Computed values

| compound | space group | system | experiment | method | result |
|---|---|---|---|---|---|
| galena (PbS) | #225 | - | formation enthalpy -98 kJ/mol (give or take 0.023, at 298 K, by oxide melt solution calorimetry) | PET-OMATPES (a learned potential that was trained on r²SCAN), at its own relaxed structure and not DFT's | heat of formation -0.7 eV/atom |
| BiCuOSe | #129 | - | longitudinal speed of sound 3290 m/s (298 K), transverse speed of sound 1.9 km/s (polycrystal, 295 K, ultrasonic pulse-echo), Debye temperature 243 K (298 K, from elastic constants) | vdW-DF3-opt2 | longitudinal acoustic velocity (v_L) 3.79 km/s; transverse elastic wave velocity 1.94 km/s; characteristic Debye temperature Θ 248 K |
| Ti5Ge3 | P63/mcm | - | volume 16.06 Å³/atom (diffraction) | AM05 | cell volume per atom 16 Å³ per atom |
| C14 Laves phase Cr2Ti | - | - | a = 4.932 Å (hexagonal) | DFT-HSE06 | unit-cell edge length a 5.498 angstrom; unit cell dimension c 7.582 angstrom |
| cubic perovskite BaO3Sn | - | - | Debye temperature 497 K (single crystal, calorimetric, flux-grown, undoped) | DFT-HSE06 | characteristic Debye temperature Θ 516 K |
| β-LiAl | Fd-3m | - | formation enthalpy -48.6 kJ/mol (experimental value quoted from Barin's thermochemical tables) | PET-MAD (a learned potential that was trained on r²SCAN), at its own relaxed structure and not DFT's | heat of formation -0.2 eV/atom |
| wakefieldite (O4VY) | - | with r2SCAN cell and atomic positions | refractive index 2.1 (tetragonal, single crystal, average index), size of the birefringence 0.2268 (single crystal, at 589 nm, positive uniaxial) | r²SCAN with independent particles and r²SCAN's gap, at long wavelengths | optical index n 2.13; optical birefringence 0.193 |
| AuCdCsS2 | #67 | - | a = 6.583, b = 14.055, c = 6.037 Å (diffraction, on the paper's own axes) | HSEsol | unit-cell edge length a 6.588 angstrom; cell parameter along the b axis 13.911 angstrom; unit cell dimension c 6.056 angstrom |
| hcp Tc | #194 | - | bulk modulus 281 GPa (hcp, polycrystal, 298 K) | DFT-r2SCAN | bulk modulus 318 GPa |
| OsSb2 | #58 | - | formation enthalpy -22.2 kJ/mol (powder, high-temperature direct synthesis calorimetry) | revPBE+D3 | heat of formation -0.1 eV/atom |
| K2O9Si4 wadeite | - | - | volume 12.00 Å³/atom (diffraction) | vdW-DF-cx | cell volume per atom 12 Å³ per atom |
| diamond (C) | - | - | C44 576 GPa (cubic, single crystal) | DFT (LDA) | elastic constant C33 1105 GPa; elastic constant C44 594 GPa; elastic constant C66 594 GPa |